DFT results

In2ScAlO6 in R3
functional: DFT-PBEsol
E_f: -2.48 eV per atom

CrPS4 in C2/m, sheet, 1 layer
functional: DFT (LDA)
remark: doubtful: it includes the strain energy of another functional's geometry
E_f: -0.51 eV per atom

GeSi2C2Sn in P3m1
functional: DFT-PBE
E_f: 0.48 eV per atom

BaBiO2Cl in Cmcm
functional: r2SCAN+D3(BJ)
E_f: -2.29 eV per atom

YLu3O3S3 in Pm
functional: RPBE
remark: doubtful: it includes the strain energy of another functional's geometry
E_f: -2.66 eV per atom

Ba2MoWO8 in I-4
functional: DFT-PBE
E_f: -2.63 eV per atom

WTe2 in Pmn21
functional: MACE-MPA-0 (machine-learned potential)
remark: doubtful: it includes the strain energy of another functional's geometry
E_f: -0.14 eV per atom
measured: formation enthalpy = -38 kJ/mol, or -0.131 eV/atom (single crystal, 298.15 K, fluorine combustion calorimetry)

B2 IrAl
functional: SevenNet-0 (machine-learned potential)
E_f: -0.95 eV per atom
measured: formation enthalpy = -0.9613 eV/atom (powder, direct synthesis calorimetry)

TiCrS4 in P2/m
functional: PET-OMat-S (machine-learned potential)
remark: doubtful: it includes the strain energy of another functional's geometry
E_f: -0.90 eV per atom

SrAgCuSi in R3m
functional: PET-MAD-S 1.6 (machine-learned potential)
E_f: -0.23 eV per atom

Cd2Zn3S4Se in R3m
functional: DFT (LDA)
remark: doubtful: it includes the strain energy of another functional's geometry
E_f: -0.75 eV per atom

RbSn4P3O12 in F-43c
functional: DFT-PBEsol
E_f: -1.91 eV per atom

GeSb2STe3 in R3m, sheet, 1 layer
functional: PET-OMat-S (machine-learned potential)
remark: doubtful: it includes the strain energy of another functional's geometry
E_f: -0.10 eV per atom

Hf3WO8 in P1
functional: DFT-PBE
E_f: -3.00 eV per atom

BiTeI in P3m1, sheet, 1 layer
functional: revPBE+D3(BJ)
E_f: -0.37 eV per atom

Y3ThN4 in Pm-3m
functional: DFT (LDA)
E_f: -2.05 eV per atom

TlCl in Fm-3m
functional: PET-OMAD-S (machine-learned potential)
E_f: -0.96 eV per atom
measured: TlCl (Pm-3m): formation enthalpy = -204.9 kJ/mol (298 K)

Hf2ZrS6 in P-31m, sheet, 1 layer
functional: DFT (LDA)
remark: doubtful: it includes the strain energy of another functional's geometry
E_f: -1.65 eV per atom

SnSiO4 in C2221
functional: DFT (LDA)
remark: doubtful: it includes the strain energy of another functional's geometry
E_f: -2.33 eV per atom

AgBiS2 in R-3m
functional: PBEsol+D3(BJ)
remark: doubtful: it includes the strain energy of another functional's geometry
E_f: -0.20 eV per atom
measured: AgBiS2 (phase not stated): formation enthalpy = -118.6 kJ/mol, or -0.3073 eV/atom (298 K, EMF)

Ni3Ir in Pm-3m
functional: SevenNet-l3i5 (machine-learned potential)
E_f: 0.05 eV per atom

Ni2Pd2GeSi3 in Pm
functional: DFT (LDA)
remark: doubtful: it includes the strain energy of another functional's geometry
E_f: -0.52 eV per atom

In5GaAs3P3 in Pm
functional: PBEsol+D3(BJ)
remark: doubtful: it includes the strain energy of another functional's geometry
E_f: -0.16 eV per atom

wolframite-type InVO4
functional: DFT-PBE
E_f: -1.97 eV per atom